Computed values

With r2SCAN+rVV10, we obtain for F8 Hg1 Sn1 [Cmmm] a crystallographic density Dx of 5.51 g cm⁻³, a decomposition energy (negative if stable) of 36 meV atom⁻¹ and a cohesive energy Ec of 2.98 eV per atom. With r2SCAN, on the structure from r2SCAN+rVV10, of the electrons alone, we obtain for Ag2 K1 P1 S4 [I-42m] a n (r²SCAN) of 2.338 and a birefringence calculated with r²SCAN of 0.169. Calculations on orthorhombic CuGeO₃ [Pmma] with rev-vdW-DF2 yield a calculated lowest direct bandgap of 0.92 eV. As measured, CuGeO3 (dehydrated dioptase type, R-3) has a band gap of 3.47 eV (powder, 300 K, UV-VIS reflectance). Calculations on Ba1 K1 Te4 [I422] with DFT (r2SCAN) yield a cell volume per atom of 39 Å³/atom. With hybrid DFT (HSE06), we obtain for As1 Na1 S1 Zr1 [R3m] a calculated Eg of 0.8 eV. Calculations on Mg1 Ni3 [I4/mmm] with DFT (r2SCAN) yield a cell volume per atom of 12 Å³/atom. Calculations on Al1 Fe1 Mn1 V1 [F-43m] with DFT (r2SCAN) yield an elastic shear modulus of 55 GPa and a Young's modulus of 141 GPa. With DFT (r2SCAN), we obtain for Br1 N1 Si1 [Pca2₁] a cell volume per atom of 19 Å³/atom. Calculations on C1 F2 Sc2 [P6₃mc] with r2SCAN+rVV10 yield a total magnetic moment per atom of 0.0 μB/atom. Calculations on ZrNb3 [Pm-3n] with DFT (r2SCAN) yield a cell volume per atom of 19 Å³/atom. Calculations on Bi1 Cd1 I1 O2 [P4/nmm] with hybrid DFT (HSE06) yield a calculated Eg of 0.0 eV. As measured, Bi1 Cd1 I1 O2 (alloy, I4/mmm) has a band gap of 2.52 eV (nanostructure, optical absorption edge). Calculations on Cr1 Mg2 O6 Ru1 [R3] with r2SCAN+U yield a calculated lowest direct bandgap of 1.03 eV.